Experiment gives NiSi (Pnma) a Debye temperature of 497 K (single crystal, calorimetric, T^3 term of the low-temperature specific heat). PET-OMAD-S (machine-learned potential) gives B20 nickel monosilicide a longitudinal speed of sound in a polycrystal of 6.051 km/s, a transverse speed of sound in a polycrystal of 2.507 km/s and an elastic Debye temperature of 377.9 K.

r²SCAN gives BaLaCu2Bi2 (No. 164) a formation energy of -0.68 eV/atom.